orthorhombic Y<sub>2</sub>IrNi intermetallic (Amm2) by MACE-MPA-0 (machine-learned potential) -> average volume per atom 21.3 Å³/atom
monoclinic ZrW<sub>2</sub>O<sub>8</sub> (zirconium tungsten oxide) (C2/m) by rev-vdW-DF2 -> average volume per atom 16.3 Å³/atom [observed: ZrW2O8 (P213): volume = 17.44 Å³/atom (diffraction)]
L21 ScCu<sub>2</sub>Al by SOGGA -> average volume per atom 14.3 Å³/atom
tetragonal HfZrNb<sub>2</sub>Sn<sub>2</sub> intermetallic (I4mm) by PET-OMat-S (machine-learned potential) -> average volume per atom 21.3 Å³/atom
orthorhombic FeCuSb<sub>2</sub>Te<sub>2</sub> (Pmc2<sub>1</sub>) by HISS (remark: not the ground state) -> average volume per atom 29.2 Å³/atom
tetragonal TaZn<sub>8</sub> intermetallic (I4/mmm) by DFT-r2SCAN -> average volume per atom 14.4 Å³/atom
Au2Cu3InSn6 (P-3m1) by PET-OMat-S (machine-learned potential) -> average volume per atom 22.4 Å³/atom
monoclinic ZrTiN (zirconium titanium nitride) (C2/m) by PET-OMat-S (machine-learned potential) -> average volume per atom 14.5 Å³/atom
orthorhombic Sc<sub>5</sub>PBiAs<sub>3</sub> (Imm2) by DFT-r2SCAN -> average volume per atom 21.5 Å³/atom
hexagonal Ba<sub>2</sub>LaAg<sub>6</sub> intermetallic (P6/mmm) by DFT-PBEsol -> average volume per atom 26.4 Å³/atom
Pd4BiAs3 (Imm2) by DFT-r2SCAN -> average volume per atom 18.5 Å³/atom
trigonal Ba<sub>2</sub>CaScTi<sub>2</sub>O<sub>9</sub> (P-3m1) by DFT-r2SCAN -> average volume per atom 12.9 Å³/atom
orthorhombic PtSe<sub>2</sub> (platinum selenide) (Pnma) by DFT-PBEsol -> average volume per atom 19.9 Å³/atom [observed: PtSe2 (P-3m1): volume = 20.18 Å³/atom (diffraction)]
monoclinic La<sub>2</sub>YIn<sub>3</sub>Te<sub>6</sub> (lanthanum yttrium indium telluride) (C2/m) by DFT-PBEsol -> average volume per atom 34.1 Å³/atom
monoclinic TiInSn intermetallic (P2<sub>1</sub>/m) by DFT-r2SCAN -> average volume per atom 20.7 Å³/atom
monoclinic ordered Mo<sub>1.5</sub>W<sub>0.5</sub>S<sub>3</sub> (Pm) by SOGGA11 -> average volume per atom 16.0 Å³/atom